Computed values

Crystal & Symmetry & System & Method & Remark & Result & measured \\
\hline
Al3B5N8 & P3m1 & at 3 GPa & r2SCAN+D3(BJ) & - & volume strain ε_V -5.860 % & - \\
MgZnO₂ & R3̄m, #166 & - & PBE+D3 & - & hole effective mass m_h* harmonically averaged over directions 1.101 m_e & - \\
Pb₂ZrSnO₆ & Cm, #8 & +1.2% biaxial strain in the (001) plane & LAK & doubtful & hole effective mass m_h* harmonically averaged over directions 0.749 m_e & - \\
CrB-type ZrNi & - & -2.4% biaxial strain in the (001) plane & EAM (force field) & doubtful: it relaxed to a cell whose proportions differ from the given one's by over 8% & elastic strain energy 11.58 meV/atom; average of the two in-plane principal stresses (tension taken as positive) -5.168 GPa & - \\
TiTaCo6 & P4/mmm & - & DFT-PBE & - & ΔE_f -0.19 eV atom⁻¹ & - \\
Li₂NbTaO₆ & R3̄, #148 & - & SevenNet-l3i5 (machine-learned potential) & - & C44 95.85 GPa; ν (Hill average) 0.244; speed of sound (longitudinal, polycrystalline) 6.593 km/s; aggregate shear-wave velocity V_S 3.838 km/s; elastic-constant Debye temperature T_D 569.4 K & - \\
NbWCo₄ & F4̄3m, #216 & +3% uniaxial strain along [001] & MACE-MPA-0 (machine-learned potential) & - & elastic strain energy 7.016 meV/atom; σ (uniaxial, tension positive) 5.968 GPa & - \\
PbHgTe2 & P3m1 & - & SevenNet-l3i5 (machine-learned potential) & - & ΔE_f -0.20 eV atom⁻¹ & - \\
As₄P₃Br₃ & - & 2D sheet, +1.2% uniaxial strain along a shortest lattice vector & DFT-PBE & - & in-plane strain perpendicular to the loading direction -0.035 % & - \\
BaSrHf2O6 & P4/mmm & at 3 GPa & DFT-PBE & - & mean atomic volume 14.2 Å³/atom & - \\
TiTaGe₂Si₂ & F222, #22 & - & TPSS & - & mean atomic volume 15.0 Å³/atom & - \\
MgBNi₃ & Pm3̄m, #221 & on the lattice of MgCNi3 & DFT-PBEsol & - & magnetization M 0.00 Bohr magnetons per atom & - \\
HfTiO₄ (hafnium titanate) & I4̄m2, #119 & -3% biaxial strain in the (100) plane, other dimensions held & DFT-PBEsol & - & theoretical E_g 2.19 eV & HfTiO4 (orthorhombic, Pbcn): optical gap = 3.42 eV (film, annealed, indirect allowed transition, XPS Hf:Ti 0.38:0.62, optical absorption) \\
TaNbW2Mo2 & Amm2 & -0.8% biaxial strain in the (100) plane & DFT-PBEsol & - & average DOS within approximately ±0.2 eV of the Fermi level 0.474 states/eV per atom; elastic strain energy 3.349 meV/atom; average of the two in-plane principal stresses (tension taken as positive) -4.002 GPa & - \\
YLu₃Ni₄Sb₄ & P4̄3m, #215 & - & MACE-MPA-0 (machine-learned potential) & - & lowest Γ-point phonon frequency excluding acoustic modes (imaginary reported as negative) 79.52 cm-1 & - \\
vacancy-ordered double perovskite Cs2TeCl6 & Fm-3m & - & GLLB-SC & - & conduction-band effective mass 0.80 m_e & - \\
LaNbInC & P6₃mc, #186 & - & SevenNet-0 (machine-learned potential) & - & ΔE_f -0.33 eV atom⁻¹ & - \\
cubic niobium carbide & - & -2.4% biaxial strain in the (001) plane, other dimensions held & PET-OMat-S (machine-learned potential) & - & elastic strain energy 32.77 meV/atom; average of the two in-plane principal stresses (tension taken as positive) -20.87 GPa & - \\
LaFeO₃ (lanthanum ferrite) & R3m, #160 & - & PET-OMat-S (machine-learned potential) & - & mean atomic volume 12.6 Å³/atom & LaFeO3 (Pnma): volume = 12.10 Å³/atom (50 K, diffraction) \\
defect chalcopyrite CdGa2Se4 & I-4 & - & DFT-PBE & - & mean atomic volume 27.0 Å³/atom & volume = 25.28 Å³/atom (diffraction) \\
Ga₅PAs₄ & R3m, #160 & +0.5% biaxial strain in the (0001) plane & GFN1-xTB (tight binding) & - & elastic strain energy 0.438 meV/atom; average of the two in-plane principal stresses (tension taken as positive) 0.600 GPa & - \\
Ba₂TiMnO₆ & P4/mmm, #123 & - & DFT-PBEsol & not the ground state & magnetization M 0.30 Bohr magnetons per atom & - \\
NbTiAl₁₀ & P312, #149 & - & DFT-PBEsol & - & lattice constant a 4.976 Å; length of lattice vector c 8.975 Å; crystal density 3.542 g cm⁻³; average nearest-neighbour interatomic distance 2.787 Å & - \\
Ag3YBr6 & Fm-3m & - & DFT-PBE & - & theoretical E_g 0.23 eV & - \\
ScGaN₂ & Cm, #8 & -0.75% biaxial strain in the (001) plane & DFT (LDA) & - & conduction-band effective mass 0.73 m_e & - \\
Al3InN4 & Cm & - & mBJ & - & conduction-band effective mass 0.30 m_e & - \\
GaAl₄Sb₅ & R3m, #160 & - & DFT-PBEsol & - & C13 28.39 GPa; C33 103.5 GPa; C44 26.07 GPa; ν (Hill average) 0.267; H_V (empirical estimate) 4.447 GPa; speed of sound (longitudinal, polycrystalline) 4.541 km/s & - \\
Ga2AsSb & P3m1 & - & DFT-PBEsol & - & lattice constant a 4.170 Å; length of lattice vector c 20.39 Å; crystal density 5.451 g cm⁻³; average nearest-neighbour interatomic distance 2.510 Å & - \\
W₇Mo & C2/m, #12 & +1.6% uniaxial strain along [010] & DFT-PBE & - & mean atomic volume 16.2 Å³/atom & - \\
β-titanium tribromide & - & +2.4% biaxial strain in the (0001) plane & DFT (LDA) & doubtful & average DOS within approximately ±0.2 eV of the Fermi level 0.579 states/eV per atom; spin polarization near E_F 34.04 % & - \\
baddeleyite-type hafnium oxide & - & at 7.5 GPa & HSE06@PBE & - & theoretical minimum direct band gap 6.285 eV & HfO2 (monoclinic, P21/c) at ambient pressure: smallest direct gap = 5.61 eV (powder, 300 K, diffuse reflectance) \\
HfZrRe₂Si₂ & Amm2, #38 & -1.5% uniaxial strain along [100] & PET-OMAD-S (machine-learned potential) & - & mean atomic volume 15.5 Å³/atom & - \\